1. BaHgO2 in P21212: DFT-PBEsol volume 20.1 Å³ per atom [lab value: BaHgO2 (P6322): volume = 20.59 Å³/atom (diffraction)]
2. LuSBr in Pmmn: DFT-HSE06 theoretical band gap 3.84 eV
3. LiSbO2 in C2/c: r2SCAN+rVV10 density 4.43 g/cm³, energy above competing phases 57 meV/atom, cohesive energy 4.25 eV/atom
4. CaHgCd in P-62m: PET-OMAD, Reuss's bound at 300 K, on a structure that the potential relaxed and DFT didn't Reuss bulk modulus at 300 K by a learned potential 31.4 GPa
5. KTi3Bi3Te in Fmm2: DFT-r2SCAN density 7.36 g/cm³, energy above competing phases 6 meV/atom, cohesive energy 3.51 eV/atom, states at Fermi level 0.38 per eV per atom
6. Y3Tl5 in Cmcm: r2SCAN+rVV10 net magnetic moment 0.00 μB per atom
7. Li4LaAsI4 in I4/mmm: r2SCAN+rVV10 net magnetic moment 0.00 μB per atom
8. niobium diphosphide in C2/m: r2SCAN+rVV10 formation energy -0.79 eV per atom
9. niobium dihydride in P63mc: DFT-r2SCAN net magnetic moment 0.00 μB per atom
10. lithium tetrafluoroaluminate in Cmc21: DFT-r2SCAN net magnetic moment 0.00 μB per atom
11. CaPb3Br8 in P-43m: r2SCAN+rVV10 lowest optical vibration 15 cm⁻¹, top vibration frequency 193 cm⁻¹
12. Pm2AuZn in P4/mmm: DFT-r2SCAN (remark: 4f levels left out) theoretical band gap 0.00 eV
13. hexagonal lanthanum(III) hydroxide: DFT-PBEsol net magnetic moment 0.00 μB per atom
14. LiMg2Tl5 in R-3m: DFT-r2SCAN net magnetic moment 0.00 μB per atom
15. Hg3Sb2F12 in C2: r2SCAN+D4 density 5.72 g/cm³, energy above competing phases 55 meV/atom
16. barium chlorite in C2/m: r2SCAN+rVV10 formation energy -0.98 eV per atom [lab value: Ba(ClO2)2 (phase not stated): formation enthalpy = -0.98 eV/atom (298.15 K)]